## Ba4Ag8SnBiAs6 (I-42m)
PBEsol results
volume: 24 Å³/atom

## AgTlI2 (I4/mcm)
HSE06 results
volume: 35 Å³/atom
expt.: volume 33.30 Å³/atom (diffraction)

## SrTiF6 (strontium fluorotitanate) (R-3m)
PET-MAD-S 1.6+D3(BJ) (machine-learned potential) results
volume: 13 Å³/atom

## Ag2Cu3In (Cm)
r2SCAN results
remark: doubtful: it relaxed to a cell whose proportions differ from the given one's by over 8%
volume: 15 Å³/atom

## In2Sn2BiSb (P-4m2)
rMS-RPBEl results
volume: 33 Å³/atom

## MgZnSe2 (Pm)
r2SCAN results
volume: 24 Å³/atom

## Ta3CuPd (Fmm2)
r2SCAN results
volume: 16 Å³/atom

## ZnO (zinc monoxide) (I4/m)
SevenNet-0 (machine-learned potential) results
volume: 15 Å³/atom
expt.: ZnO (P63mc): volume 11.90 Å³/atom (298 K, diffraction)

## Co3Pt2Ni3 (Pmmm)
r2SCAN results
volume: 12 Å³/atom

## Cs2LiSb (Cmcm)
PET-MAD-S 1.6+D3(BJ) (machine-learned potential) results
volume: 42 Å³/atom

## D03 Mg3Tb
PBEsol results
volume: 24 Å³/atom
expt.: volume 24.27 Å³/atom (diffraction)

## LaFePtB2 (F222)
r2SCAN results
volume: 15 Å³/atom